Calculated properties

Mn<sub>2</sub>CuF<sub>9</sub> in #164 | DFT (r2SCAN) | volume: 13.6 Å³ per atom
Ti<sub>2</sub>Sc<sub>2</sub>N<sub>3</sub> in #166 | DFT (r2SCAN) | volume: 11.8 Å³ per atom
SnAl<sub>8</sub>In<sub>8</sub>Zn<sub>7</sub>O<sub>32</sub> in #42 | r2SCANh | volume: 11.6 Å³ per atom
Ga<sub>3</sub>ZnTi<sub>5</sub> in #193 | DFT (r2SCAN) | volume: 15.8 Å³ per atom
InRh<sub>4</sub>Ti<sub>4</sub>Sb<sub>3</sub> in #215 | DFT (r2SCAN) | volume: 19.1 Å³ per atom
Ni<sub>2</sub>CoCa<sub>2</sub>As<sub>3</sub> in #71 | DFT (r2SCAN) | volume: 17.2 Å³ per atom
PbZnLa in #194 | DFT (r2SCAN) | volume: 27.3 Å³ per atom
CuPtPd<sub>2</sub> in #65 | DFT (r2SCAN) | volume: 14.2 Å³ per atom
CaLa12Ag3Ge4S28 in P3 | r2SCANh | volume: 23.4 Å³ per atom
SnGaSr<sub>2</sub>N in #11 | DFT (r2SCAN) | volume: 25.7 Å³ per atom
InGd<sub>3</sub>O<sub>6</sub> in #206 | r2SCAN+rVV10 | volume: 15.0 Å³ per atom
CoSn2 in I4/mcm | DFT (PBEsol) | volume: 17.7 Å³ per atom; vs observed: volume 18.42 Å³/atom (diffraction)
AgCaSr in #12 | DFT (r2SCAN) | volume: 35.5 Å³ per atom
Tl<sub>6</sub>Te<sub>3</sub>S in #14 | DFT (r2SCAN) | volume: 38.5 Å³ per atom
TiHf<sub>11</sub>O<sub>12</sub>N<sub>8</sub> in #25 | DFT (r2SCAN) | volume: 13.8 Å³ per atom
ZnBa<sub>4</sub>Si<sub>3</sub> in #25 | DFT (r2SCAN) | volume: 33.0 Å³ per atom
foordite Nb<sub>2</sub>SnO<sub>6</sub> | r2SCAN+rVV10 | volume: 12.8 Å³ per atom; vs observed: volume 12.87 Å³/atom (diffraction)
Ir<sub>3</sub>Ti<sub>2</sub>Li in #123 | DFT (r2SCAN) | volume: 13.9 Å³ per atom
Al<sub>7</sub>Ga<sub>8</sub>CdAg<sub>16</sub>Te<sub>32</sub> in #82 | r2SCAN+rVV10 | volume: 30.4 Å³ per atom
WRu<sub>5</sub>Ca<sub>24</sub>O<sub>36</sub> in #2 | DFT (r2SCAN) | volume: 12.8 Å³ per atom
InSrGeH in #156 | DFT (r2SCAN) | volume: 21.9 Å³ per atom
Mn<sub>3</sub>Cs<sub>6</sub>Cl<sub>14</sub> in #143 | r2SCAN+U+rVV10 | volume: 35.0 Å³ per atom
FeAl15Sn8O32 in P1 | HSEsol | volume: 13.8 Å³ per atom
YCu4Rh3(SO4)8 in C2/m | hybrid DFT (HSE06) | volume: 14.0 Å³ per atom